Computed values

| Crystal | Symmetry | Case | Functional | Remark | Result | lab value |
|---|---|---|---|---|---|---|
| W3Se5S | - | nanosheet | DFT-r2SCAN | doubtful | electron affinity (EA) 3.44 eV | - |
| Ti3Mo2WSe12 | P-62m | - | PBE+D3(BJ) | - | mixing enthalpy with respect to P-6m2 TiMoSe4 and P-6m2 TiWSe4 -0.852 meV/atom | - |
| MgZn5O6 | R3, rhombohedral | substitutional Mn on the Zn site (Mn_Zn) (site 2 of 3), 1/10 substitution | DFT-PBE | - | total spin moment ms of the cell 4.99 Bohr magnetons; maximum local spin moment 4.330 Bohr magnetons | - |
| Ti4BNS2 | P-3m1 | C substituting for N, 1 in 4 | DFT-PBEsol | - | substitution energy 1.57 eV | - |
| CdZnSSe | Pmm2, orthorhombic | substitutional Ag on the Cd site (Ag_Cd), 1/8 substitution | DFT-PBE | doubtful: the moment doesn't fit the electron count, so bands are partly filled on this k-mesh | total spin moment ms of the cell 0.629 Bohr magnetons; maximum local spin moment 0.087 Bohr magnetons | - |
| W2MoSi6 | Immm, orthorhombic | (001) face, 14.5 Å thick film | DFT-PBE | - | surface energy σ 2.69 J/m² | - |
| orthorhombic NiGe | Pnma | - | DFT (LDA) | - | density of states within about 0.2 eV of the Fermi energy 0.301 states/eV per atom | - |
| CuTe | - | substitutional Sb on the Te site (Sb_Te) in a sheet, 1/16 substitution | DFT-PBEsol | - | density of states within about 0.4 eV of the Fermi energy 0.318 states/eV per atom | - |
| TiCrH | Amm2, orthorhombic | - | DFT-PBEsol | - | bulk modulus 180 GPa | - |
| Sb2Te3 | R-3m, rhombohedral | nanosheet, thickness of 3 layers | PBEsol+D3(BJ) | - | electron affinity (EA) 4.16 eV | - |
| AgAl4 | P-6m2, hexagonal | substitutional Si on the Al site (Si_Al) (site 3 of 5), 1/32 substitution | DFT-PBEsol | - | density of states within about 0.4 eV of the Fermi energy 0.377 states/eV per atom | - |
| tetragonal ZrOS | P4/nmm | (100) surface, 9.0 Å film | DFT-PBEsol | - | electron affinity (EA) 4.37 eV | - |
| 6H-LiBa3Ru2O9 | - | substitutional Pt on the Ru site (Pt_Ru), 1/4 substitution | DFT-r2SCAN | not the ground state; doubtful: it includes the strain energy of another functional's geometry | substitution energy 2.60 eV | - |
| PdTeSe | P3m1, trigonal | neutral missing Te atom (v_Te), 27-atom host supercell | DFT (LDA) | - | density of states within about 0.4 eV of the Fermi energy 0.480 states/eV per atom | - |
| beta-Si3N4 | P63/m | - | DFT (LDA) | - | theoretical Eg^dir 4.250 eV | Si3N4 (Fd-3m): band gap = 5.05 eV |
| β-HgS | F-43m | neutral S interstitial, 32-atom cell | DFT-PBEsol | - | maximum atomic displacement in the host lattice 1.113 Å | - |